DFT results

Within GGA-PBEsol, antifluorite Mg2Sn [Fm-3m] is found to have an average volume per atom of 25.6 Å^3/atom. When it is measured, the volume is 25.73 Å³/atom (diffraction). Hf3N5Zr2 [C2/m, #12] was studied in GGA-PBE, where its E_f equals -1.76 eV/atom. Within MS2, LaNi2Sn2 [I4/mmm, #139] is found to have a D(E) averaged from about 0.2 eV below to about 0.2 eV above E_F of 0.774 states/eV per atom. Be12Co [I4/mmm, #139] was studied in PET-OMat-S (machine-learned potential), where its stiffness matrix element C44 equals 89.92 GPa.